## VPtSi (space group F-43m, cubic)
SCAN results
density of electronic states g(E) within roughly 0.2 eV on either side of the Fermi level: 0.542 states/eV per atom
average electron speed at the Fermi level: 2.290 10⁵ m/s
spin polarization near the Fermi level: 100 %
highest spin magnetic moment among all atomic sites: 1.028 μ_B

## SnGeSi (space group Imma, orthorhombic)
DFT-PBEsol results
atomic volume: 25 Å³ per atom

## ScSbSe3, two-dimensional (2D) nanosheet
DFT-r2SCAN results
harmonic average of the effective mass of holes over crystal directions: 0.417 m₀

## Au3Cu3Sb2 (space group Pmm2, orthorhombic)
revPBE results
density of electronic states g(E) within roughly 0.2 eV on either side of the Fermi level: 0.337 states/eV per atom

## YGaAl2N4 (space group P-42m)
DFT-r2SCAN results
remark: doubtful: it includes the strain energy of another functional's geometry
enthalpy of formation: -1.2 eV/atom

## Cd2HgS2Se (space group P3m1), +1.6% biaxial strain in the (0001) plane
DFT-PBE results
atomic volume: 28 Å³ per atom

## rock-salt ZnO (space group Fm-3m)
DFT-PBE results
calculated density: 6.676 g/cc
average nearest-neighbor distance: 2.163 Å
a: 4.326 Å
average of the 6 shortest interatomic distances from the Zn site: 2.163 Å
expt.: density 6.91 g/cm³ (rock salt), a = 4.28 Å (powder, energy-dispersive synchrotron X-ray diffraction)

## TaWCN (space group P3m1, trigonal)
DFT-PBEsol results
K0: 378 GPa